crystal & symmetry & case & theory & remark & result & experiment \\
\hline
WMoO6 & Pm & sheet, 2 layers & r2SCAN meta-GGA & - & calculated lowest direct bandgap 1.997 eV & - \\
antiperovskite La$_3$InN & - & - & DFT (PBEsol) & - & density of states within about 0.4 eV of the Fermi energy 0.557 states/eV per atom & - \\
boron arsenide (BAs) & - & isolated sheet & DFT (PBEsol) & - & electron affinity χ 4.21 eV & - \\
nickel gallium sulfide (NiGa$_2$S$_4$) & C2/m & neutral Ga vacancy defect (v$_{\mathrm{Ga}}$), 28-atom cell & DFT-LDA & doubtful & net magnetic moment of the simulation cell (spin only) 1 Bohr magnetons; maximum local spin moment 0.847 Bohr magnetons & - \\
V$_4$GaS$_8$ & F$\bar{4}$3m & - & CHGNet 0.3.0 (machine-learned potential) & - & volume per atom 17.6 Å³ per atom & volume 17.34 Å³/atom (diffraction) \\
NbIr$_3$(111) surface & Pm$\bar{3}$m & 4.5 Å film & DFT (PBE) & - & surface energy γ 2.46 J/m² & - \\
Ti$_2$IrNiSi$_2$(100) surface & Pmn2$_1$ & 7.4 Å film & r2SCAN meta-GGA & - & work function Φ 4.55 eV & - \\
Al$_3$PAs$_2$(11$\bar{2}$0) surface & P3m1 & 5.9 Å film & HSE03 & - & calculated band gap 0.74 eV & - \\
OsO2 & P42/mnm & (001) surface, 11.2 Å film & PW91 & - & density of states within about 0.2 eV of the Fermi energy 0.413 states/eV per atom & - \\
TiGeO4 & P63mc & - & HSE06 hybrid DFT & - & calculated band gap 6.11 eV & - \\
phosphorus (P) & Cmce & - & PBEsol+D3(BJ) & - & density of states within about 0.4 eV of the Fermi energy 0.089 states/eV per atom & - \\
CuAu-ordered In$_{0.5}$Ga$_{0.5}$Sb & - & neutral interstitial F (F$_{\mathrm{i}}$), 32-atom cell & PBE0 & - & net magnetic moment of the simulation cell (spin only) 2.995 Bohr magnetons; maximum local spin moment 0.104 Bohr magnetons & - \\
ordered SnSe$_{0.5}$S$_{1.5}$ & P$\bar{3}$m1 & isolated sheet, 3 layers & r²SCAN+D3(BJ) & - & cleavage energy 0.32 J/m² & - \\
InGa$_2$P$_3$ & P6$_3$mc & neutral In vacancy defect (v$_{\mathrm{In}}$), 36-atom cell & r²SCAN+D3(BJ) & doubtful & net magnetic moment of the simulation cell (spin only) 1.027 Bohr magnetons & - \\
AlBiO$_3$(11$\bar{2}$0) surface & R$\bar{3}$ & 10.1 Å film & HSE03 & - & calculated band gap 3.57 eV & - \\
B$_6$PN$_5$ & P31m & - & DFT (PBEsol) & - & electron effective mass 0.40 m0 & - \\